Computed values

At the PBEsol level, A15 V3Si (Pm-3n) (ε = +1.5% along [111], all other strain components zero) shows a mean density of states in a window of roughly ±0.2 eV centred on EF of 1.507 states/eV per atom, a strain energy Es of 2.532 meV per atom and a uniaxial tensile stress (negative in compression) of 4.275 GPa. At the r2SCAN level, Ti4FeAu3 (P4/mmm) (+1.5% biaxial strain in the (110) plane) shows a volume of 15.9 Å^3/atom. At the SCAN level, RaBi2O6 (P-31m) shows a calculated minimum vertical band gap of 1.708 eV. At the LDA level, C20Cl14N4 (P-1) (at 3 GPa) shows a directional harmonic mean hole mass ⟨1/mh*⟩⁻¹ of 2.938 m₀. According to SevenNet-l3i5 (machine-learned potential), TiPtO4 (P2/m) has a formation energy from the elements of -1.74 eV/atom. At the r2SCAN level, LiGe2P3 (Imm2) shows a volume of 20.4 Å^3/atom. At the PET-OMat-S (machine-learned potential) level, FeGeAl (I4mm) shows a formation energy from the elements of -0.16 eV/atom. According to r2SCAN, TiTaO4 (I-4m2) (+1.6% biaxial strain in the (001) plane) has a mean density of states in a window of roughly ±0.2 eV centred on EF of 0.339 states/eV per atom, a spin polarization ratio near the Fermi energy of 78.91 %, a maximum atom-resolved spin moment of 0.675 μ_B, a strain energy Es of 6.046 meV per atom and an average of the two in-plane principal stresses (tension taken as positive) of 5.061 GPa. According to PBEsol, ZrIr8 (I4/mmm) has a mean density of states in a window of roughly ±0.2 eV centred on EF of 1.096 states/eV per atom. According to r2SCAN, BaSbH (P1) has a directional harmonic mean hole mass ⟨1/mh*⟩⁻¹ of 0.566 m₀. At the optB88-vdW level, TiCo4Ge3 (I4/mmm) shows a net spin moment of 0.35 μ_B/atom. According to PET-OMat-S (machine-learned potential), Cu4Al (P213) ((001) in-plane biaxial strain of +3%) has a strain energy Es of 9.504 meV per atom and an average of the two in-plane principal stresses (tension taken as positive) of 4.010 GPa. At the PBEsol level, monoclinic Ga2Se3 shows a volume of 24.5 Å^3/atom. In experiments on it, the volume is 24.56 Å³/atom (diffraction). At the r2SCAN+rVV10 level, NbMn2Te6 (C2/m) (on the lattice of NbTi2Te6) shows a mean density of states in a window of roughly ±0.2 eV centred on EF of 0.630 states/eV per atom, a spin polarization ratio near the Fermi energy of 5.98 % and a maximum atom-resolved spin moment of 3.471 μ_B. According to SCAN, Rb2TeCl4Br2 (I4/mmm) has an effective mass of electrons of 0.50 m₀. According to r2SCAN, BaCd2P2 (P-3m1) (+1.5% biaxial strain in the (11-20) plane) has a strain energy Es of 3.997 meV per atom and an average of the two in-plane principal stresses (tension taken as positive) of 1.679 GPa. At the LDA level, PtS (P42/mmc) (+1.5% biaxial strain in the (001) plane, other dimensions held) (remark: without LO-TO splitting) shows a maximum zone-center phonon frequency (no LO-TO splitting) of 475 cm-1. At the PBEsol level, SbAsSe (P4/nmm) (remark: without LO-TO splitting) shows a maximum zone-center phonon frequency (no LO-TO splitting) of 134 cm-1. According to BLYP, In2Te5 (C2/m) (remark: doubtful: it includes the strain energy of another functional's geometry) has a formation energy from the elements of 0.00 eV/atom. As measured, In2Te5 (phase not stated) has a formation enthalpy of -191.7 kJ/mol. According to GLLB-SC, PbMgZnSe3 (P3m1) has an effective mass of electrons of 0.66 m₀. At the PBEsol level, Nb2Co2SiGe (P-4m2) shows a formation energy from the elements of -0.63 eV/atom. At the rVV10 level, PbGeBr4 (C2) shows a formation energy from the elements of -1.02 eV/atom. At the MACE-MPA-0 (machine-learned potential) level, Na2AgAsSeS3 (Cm) shows a bulk modulus B0 of 23 GPa. According to MACE-MPA-0 (machine-learned potential), Zr2In (Cmcm) has a bulk modulus B0 of 93 GPa. According to rVV10, C10Br22 (P-1) ((100) in-plane biaxial strain of -1.6%) has a mean density of states in a window of roughly ±0.4 eV centred on EF of 0.150 states/eV per atom, a strain energy Es of 1.217 meV per atom and an average of the two in-plane principal stresses (tension taken as positive) of -0.514 GPa. At the PET-OMAD-S (machine-learned potential) level, Y3Rh2PdIn3 (P-62m) shows a G_VRH of 30.13 GPa, a polycrystalline Young's modulus (Hill) of 82.04 GPa, an elastic tensor component C11 of 134.4 GPa, an elastic tensor component C12 of 83.99 GPa, an elastic tensor component C13 of 85.09 GPa and an elastic tensor component C33 of 114.1 GPa. According to MACE-MPA-0 (machine-learned potential), YCoGe2 (Cmcm) has a volume of 17.9 Å^3/atom. At the PBEsol level, TaZn7 (Fm-3m) (+1.5% uniaxial strain along [111]) shows a mean density of states in a window of roughly ±0.2 eV centred on EF of 0.284 states/eV per atom and a uniaxial tensile stress (negative in compression) of 2.340 GPa. At the PET-OMAD-S (machine-learned potential) level, YAu2Zn5 (Immm) ((001) in-plane biaxial strain of -1.5%) shows a strain energy Es of 2.648 meV per atom and an average of the two in-plane principal stresses (tension taken as positive) of -1.616 GPa. According to LDA, TaCoAgAl (F-43m) has a volume of 14.3 Å^3/atom. At the Tersoff (force field) level, SiGe (P4322) shows a volume of 21.3 Å^3/atom. At the HSE06 level, W2Co2NiRh (C2) shows a volume of 12.5 Å^3/atom.